{"formula": "Pd3CoB4", "sg": "Pm, monoclinic", "case": "on the lattice of Fe3CoB4", "xc": "DFT-PBEsol", "DOS near E_F (about ±0.2 eV) [states/eV per atom]": 0.412}
{"formula": "InGaSe2", "sg": "R3m, rhombohedral", "xc": "PBEsol+D3(BJ)", "m_h* (harmonic average over directions) [m_0]": 0.120}
{"formula": "CoNiTi2O6", "sg": "R3, rhombohedral", "case": "+3.6% uniaxial strain along [0001], other dimensions held", "xc": "HSE03", "remark": "not the ground state", "highest spin moment of any atom [μB]": 2.606}
{"formula": "VGe2As", "case": "sheet, -1% biaxial strain in its plane", "xc": "DFT-PBEsol", "DOS near E_F (about ±0.2 eV) [states/eV per atom]": 0.388, "energy difference ΔE with respect to the unstrained lattice [meV atom⁻¹]": 1.227, "mean normal membrane stress (tension positive) [N/m]": -0.604}
{"formula": "InAlN2", "sg": "P3m1, trigonal", "xc": "PBE+rVV10L", "lowest zone-centre optic mode frequency (negative when imaginary) [cm^-1]": 142.1}
{"formula": "WHfSSe3", "sg": "P3m1, trigonal", "xc": "DFT (r2SCAN)", "DOS near E_F (about ±0.2 eV) [states/eV per atom]": 0.209}
{"formula": "Pd3NiSi8", "sg": "Cmmm, orthorhombic", "xc": "RPBE", "DOS near E_F (about ±0.4 eV) [states/eV per atom]": 0.312}
{"formula": "MgZnO2", "sg": "R-3m", "case": "-0.75% uniaxial strain along [0001]", "xc": "DFT-PBEsol", "volume per atom [Å³ per atom]": 9.5}
{"formula": "Al3As2Sb", "sg": "C222, orthorhombic", "xc": "DFT-PBE", "m_h* (harmonic average over directions) [m_0]": 0.208, "relative energy vs. I-4m2 ordering [meV atom⁻¹]": -0.560}
{"formula": "AgGaSSe", "sg": "P3m1, trigonal", "xc": "PBE+D3", "DOS near E_F (about ±0.2 eV) [states/eV per atom]": 0.401}
{"formula": "VReS4", "case": "nanosheet, +1% biaxial strain in its plane", "xc": "AM05", "m_h* (harmonic average over directions) [m_0]": 2.852, "energy difference ΔE with respect to the unstrained lattice [meV atom⁻¹]": 2.856, "mean normal membrane stress (tension positive) [N/m]": 1.602}
{"formula": "orthorhombic tridymite (SiO2)", "sg": "C2221", "case": "-0.75% uniaxial strain along [100]", "xc": "non-SCC DFTB (tight binding)", "volume per atom [Å³ per atom]": 13.8, "measured": "unstrained SiO2 (C2221): volume = 15.08 Å³/atom (diffraction)"}
{"formula": "La2CrO6", "sg": "I-42m, tetragonal", "xc": "WC", "remark": "doubtful", "m_h* (harmonic average over directions) [m_0]": 2.450}
{"formula": "copper", "sg": "I4/mmm, tetragonal", "xc": "PET-OMat-S (machine-learned potential)", "volume per atom [Å³ per atom]": 11.8, "measured": "Cu (Fm-3m): volume = 11.81 Å³/atom (diffraction)"}
{"formula": "cubic gallium monoarsenide", "case": "-2% biaxial strain in the (001) plane", "xc": "DFT (LDA)", "remark": "without LO-TO splitting", "highest Γ-point phonon frequency [cm^-1]": 281, "measured": "unstrained GaAs (F-43m): highest zone-centre phonon = 268.2 cm⁻¹ (far-infrared ellipsometry)"}
{"formula": "Pb2MoO5", "sg": "C2/m", "xc": "DFT-PBEsol", "m_h* (harmonic average over directions) [m_0]": 2.030}